monoclinic PbSeO4, neutral O vacancy (site 3 of 4), 24 atoms per supercell; DFT-HSE06; computed widest band gap in the vicinity of the Fermi level: 4.435 eV; computed occupied-unoccupied gap: 4.435 eV; vs experimental value: undoped PbSeO4 (P21/c): band gap = 4.3 eV (powder, diffuse reflectance)
trigonal YTlGeBr6 in P312, #149, (11-20) surface, slab thickness = 3.6 Å; mBEEF (remark: doubtful: it includes the strain energy of another functional's geometry); surface formation energy: 0.2 J m⁻²
monoclinic Li3SbO4 in P2/c, #13, (010) surface, slab thickness = 12.2 Å; DFT-r2SCAN; electron affinity: 4.2 eV
Ca3Ga2O6 in I4/mmm, (101) surface, 11.1 Å film; DFT-r2SCAN; E_vac − E_VBM: 5.4 eV
Hf2AlC MAX phase in P63/mmc, #194, (11-20) surface, slab thickness = 6.5 Å; DFT-r2SCAN; surface formation energy: 2.4 J m⁻²
TaNbVN3 in P3m1; DFT-r2SCAN; a-axis length: 2.891 angstrom; cell length c: 8.406 angstrom
Sc6MnBi2 in P-62m, Si substituting for Bi, 25% Si; BLYP; density of states within about 0.4 eV of the Fermi energy: 0.912 states/eV per atom; spin polarization around the Fermi energy: -5.08 %; net spin magnetization integrated over the cell: 1.139 μ_B; maximum site-projected spin moment: 1.934 μ_B
Zr4GeC2As in P-6m2, (11-20) surface, 8.4 Å film; r2SCAN+D3(BJ); work function: 3.5 eV
Nb2Te in P4/nmm, sheet, 2 layers; r2SCAN+D3(BJ); energy of cleavage: 0.7 J m⁻²
orthorhombic Ta2Nb4CN5 in Pmm2, #25, Ta-site Sb (next to 6 N), substitution level 1/8; TM; density of states within about 0.4 eV of the Fermi energy: 0.300 states/eV per atom
orthorhombic Sn3Si2 in Imma, #74; GFN1-xTB (tight binding); volume per atom: 28 Å^3/atom
tetragonal V2MoAu in P4/mmm, #123, neutral vanadium vacancy, 32 atoms per supercell; DFT-r2SCAN; density of states within about 0.4 eV of the Fermi energy: 1.038 states/eV per atom